First-principles data

Bi$_{4}$O$_{4}$Se$_{3}$ (#38); HSE; calculated direct band gap 1.63 eV
BaAuO$_{2}$ (#12); HSE; calculated direct band gap 2.98 eV
Si$_{5}$Se$_{6}$ (#166), no spin; r²SCAN+D4; calculated direct band gap 1.49 eV
AuCN (P6mm); HSE; calculated direct band gap 2.34 eV
X2-Sc2SiO5 (C2/c); HSE; calculated direct band gap 6.43 eV
BiAs$_{2}$S$_{4}$ (#1); HSE; calculated direct band gap 1.95 eV; bandgap calculated with spin–orbit coupling (SOC) 1.36 eV
orthorhombic BaSi$_{2}$ (#62); HSE; calculated direct band gap 1.41 eV [experiment: BaSi2 (Pnma): smallest direct gap = 1.39 eV (film, 500 nm, 295 K, direct absorption edge from photocurrent spectrum)]
ScBr$_{2}$Cl (#12); HSE06+D3; calculated direct band gap 4.08 eV; ρ 3.53 g/cc; energy relative to competing phases 7 meV/atom
Cu$_{2}$InBSe$_{4}$ (#121); HSE; calculated direct band gap 0.81 eV
pseudowollastonite-type SrSiO$_{3}$; r²SCAN; calculated direct band gap 5.38 eV
Ba3ThS7 (Imm2); HSE; calculated direct band gap 2.92 eV
Pb$_{3}$CrO$_{6}$ (#11); r²SCAN+U; calculated direct band gap 1.76 eV
YMoN$_{3}$ (#15); HSE; calculated direct band gap 3.20 eV; ρ 5.02 g/cc; energy relative to competing phases 1 meV/atom
LaZnGeH (#156); r²SCAN+rVV10; calculated direct band gap 1.21 eV
rhombohedral Al$_{4}$C$_{3}$ (#166); HSE; calculated direct band gap 2.89 eV
ZnBeO2 (Pna21); HSE; calculated direct band gap 4.79 eV
Ca$_{3}$BiI$_{3}$ (#221); HSE; calculated direct band gap 2.05 eV; ρ 4.45 g/cc; energy relative to competing phases 13 meV/atom
Ta$_{2}$O$_{5}$ (#59); r²SCANh; calculated direct band gap 4.36 eV; bandgap calculated with spin–orbit coupling (SOC) 3.70 eV; ρ 7.64 g/cc; energy relative to competing phases 12 meV/atom [experiment: Ta2O5 (Amm2): band gap = 4.0 eV (powder, diffuse reflectance); Ta2O5 (L (β), orthorhombic, P21212): density = 8.31 g/cm³ (11-fold superstructure cell, X-ray density); Ta2O5 (phase not stated): band gap = 4.0 eV (approximate)]
Cu2HgSiS4 (Pmn21); HSE; calculated direct band gap 1.69 eV; ρ 5.14 g/cc; energy relative to competing phases -30 meV/atom [experiment: density = 5.218 g/cm³ (wurtz-stannite, 300 K, X-ray)]
BaSnS$_{2}$ (#14); HSE; calculated direct band gap 2.55 eV [experiment: band gap = 2.4 eV (monoclinic)]
Y$_{3}$CuGeSe$_{7}$ (#173); HSE; calculated direct band gap 2.07 eV
Rb$_{3}$CuTe$_{2}$ (#167); HSE; calculated direct band gap 2.85 eV
Aurivillius-phase SrBi2Ta2O9 (Cmc21); HSE; calculated direct band gap 3.79 eV [experiment: band gap = 3.94 eV (photoconductivity)]
Sr3CaHf4O12 (Pm); PBE0; calculated direct band gap 6.66 eV; bandgap calculated with spin–orbit coupling (SOC) 6.57 eV; ρ 7.47 g/cc; energy relative to competing phases 7 meV/atom
In$_{2}$Ti$_{2}$O$_{7}$ (#12); HSE; calculated direct band gap 4.86 eV; bandgap calculated with spin–orbit coupling (SOC) 4.86 eV
ZnBeTe$_{2}$ (#115); HSEsol; calculated direct band gap 2.68 eV; bandgap calculated with spin–orbit coupling (SOC) 2.08 eV; ρ 5.51 g/cc; energy relative to competing phases 22 meV/atom
alpha-Si$_{3}$N$_{4}$; r²SCAN; calculated direct band gap 5.40 eV [experiment: optical gap = 5.6 eV (powder, diffuse reflectance edge)]
Tl$_{2}$Cu$_{2}$ZrTe$_{4}$ (#21); HSE; calculated direct band gap 1.59 eV
Sb8Te9 (R-3m); HSE; calculated direct band gap 0.07 eV
CuZnGaSe$_{3}$ (#8); HSE; calculated direct band gap 1.16 eV; bandgap calculated with spin–orbit coupling (SOC) 1.13 eV; ρ 5.35 g/cc; energy relative to competing phases 15 meV/atom
ZnSc2O4 (Fd-3m); HSE; calculated direct band gap 4.89 eV; ρ 4.37 g/cc; energy relative to competing phases 35 meV/atom
Rb$_{2}$HfTe$_{3}$O$_{12}$ (#166); HSE; calculated direct band gap 3.92 eV